Calculated properties

Formula, Symmetry, Case, Functional, Remark, Result, experiment
Ra₂H₂Te, I4/mmm, -, r2SCAN+rVV10, -, rms displacement along one axis at 0 K (Ra) 0.037 Å; rms displacement along one axis at 0 K (H) 0.151 Å; rms displacement along one axis at 0 K (Te) 0.044 Å, -
LiIO3, Pna21, -, r²SCAN, without LO-TO splitting, highest zone-center phonon 860 cm⁻¹, "LiIO3 (P63): highest zone-centre phonon 848 cm⁻¹ (single crystal, E1 polar mode, Raman)"
trigonal elemental selenium, P3₁21, conduction electrons, HSE06+SOC, -, Seebeck coefficient at 600 K (doping 1e+18 per cm³) -482 μV/K; Seebeck coefficient at 600 K (doping 1e+19 per cm³) -289 μV/K; Seebeck coefficient at 600 K (doping 1e+20 per cm³) -135 μV/K; Seebeck coefficient at 600 K (doping 1e+21 per cm³) -95 μV/K, -
ZnGeAsP, Cc, -, r²SCAN, -, volume 21.2 Å³ per atom, -
defect chalcopyrite cadmium gallium telluride, -, -, r2SCAN+rVV10 and r2SCAN, signs depend on the cell's orientation, piezoelectric stress coefficient (e14) 0.10 C/m²; piezoelectric stress coefficient (e15) 0.01 C/m²; piezoelectric stress coefficient (e31) 0.03 C/m²; piezoelectric stress coefficient (e36) 0.11 C/m², -
strontia, P6₃/mmc, -, r²SCAN, -, mean phonon frequency (Sr) 147 cm-1; mean phonon frequency (O) 303 cm-1, -
HgCd₂O₃, R3̄m, conduction electrons, HSE06+SOC, -, Seebeck coefficient at 300 K (doping 1e+18 per cm³) -304 μV/K; Seebeck coefficient at 300 K (doping 1e+19 per cm³) -129 μV/K; Seebeck coefficient at 300 K (doping 1e+20 per cm³) -34 μV/K, -
luzonite (Cu₃AsS₄), -, -, r²SCAN, -, zero point swelling 0.72 % of volume; volume at 300 K 18.37 Å³/atom; density at 300 K 4.45 g/cm³; static bulk modulus 80 GPa; bulk modulus at 0 K 78 GPa; bulk modulus at 300 K 76 GPa, "density 4.4 g/cm³ (luzonite, specific gravity of mineral); Cu3AsS4 (Pmn21): volume 18.27 Å³/atom (diffraction)"
CaSiAs₂, I4̄2d, -, r²SCAN, -, electronic permittivity 9.46; ionic permittivity 15.3; refractive index 3.07; birefringence 0.131; reflectance below the gap 0.259; electronic polarisability 17.0 Å³ per formula unit, -
CaSnSeS, Pmm2, -, HSE06+SOC, -, undoped Seebeck coefficient (300 K) 56 μV/K; undoped Seebeck coefficient (600 K) 58 μV/K; undoped Seebeck coefficient (900 K) 49 μV/K, -
ZnSnSbAs, R3m, temperature: 600 K, r2SCAN+rVV10, -, median speed (heat carriers along the worst direction) 1.2 km/s; median lifetime (heat carriers along the worst direction) 34 ps, -
SrAg(SeO₃)₂, C2/c, temperature: 600 K, r²SCAN, -, frequency below which heat is carried (50%) 43 cm-1; frequency below which heat is carried (90%) 141 cm-1, -
erbium ferrite orthoferrite, -, -, r2SCAN+U, without LO-TO splitting, highest zone-center phonon 654 cm⁻¹, "highest zone-centre phonon 643 cm⁻¹ (single crystal, 295 K, Raman)"
CuAu-ordered copper indium ditelluride, -, -, r2SCAN+rVV10, -, isochoric specific heat at 298 K 0.223 J/(g K), -
Sr₃ZnIrO₆, C2/c, -, PBEsol+U, -, static dielectric constant 17.0, -
orthorhombic ZnGeN2, Pna21, holes, HSE06+SOC, -, highest power factor over relaxation time (300 K) 12 ×10¹⁰ W/(m K² s); highest power factor over relaxation time (600 K) 35 ×10¹⁰ W/(m K² s); highest power factor over relaxation time (900 K) 53 ×10¹⁰ W/(m K² s), -